DFT results

* ordered MgS<sub>0.5</sub>Te<sub>0.5</sub> in P3m1, No. 156, +2% biaxial strain in the (11-20) plane, other dimensions held: MACE-MPA-0+D3(BJ) (machine-learned potential) strain energy per atom 6.299 meV/atom, half-trace of the in-plane stress tensor (compression negative) 1.798 GPa
* FePd in P63/mmc, +5.4% shear strain between [1-100] and [0001]: PET-OMat-S (machine-learned potential) strain energy per atom 8.204 meV/atom, shear stress component 3.420 GPa
* MgSiN<sub>2</sub> in R3m, No. 160: r²SCAN+rVV10 calculated smallest direct gap 2.111 eV [expt.: MgSiN2 (Pna21): smallest direct gap 6.35 eV (film, optical transmittance)]
* TaCuBr<sub>2</sub>F in Pmmm, No. 47: AM05+U (remark: doubtful: a missing or small moment may come from starting with too little spin, or none) density of states within about 0.2 eV of the Fermi energy 0.538 states/eV per atom
* Ru<sub>2</sub>B<sub>3</sub> in P6<sub>3</sub>/mmc, No. 194, +1% biaxial strain in the (10-10) plane: DFT (LDA) calculated bandgap energy 0.00 eV
* A15 Nb3Pb in Pm-3n: DFT-PBEsol D<sub>calc</sub> 10.82 g cm⁻³, nearest-neighbor distance averaged over all atoms 2.730 Å, a-axis lattice constant 5.303 Å, average distance from the Pb site to its 12 nearest neighbors 2.965 Å [expt.: a = 5.27 Å (diffraction)]
* A-type Pr<sub>2</sub>O<sub>3</sub>: DFT-PBE V/N 15.3 Å³/atom [expt.: Pr2O3 (P321): volume 15.40 Å³/atom (diffraction)]
* delafossite CuAlO<sub>2</sub> in R-3m, No. 166: DFT-PBE static dielectric constant 9.6 [expt.: static permittivity 5.5 (single crystal, along c, polarized infrared reflectance)]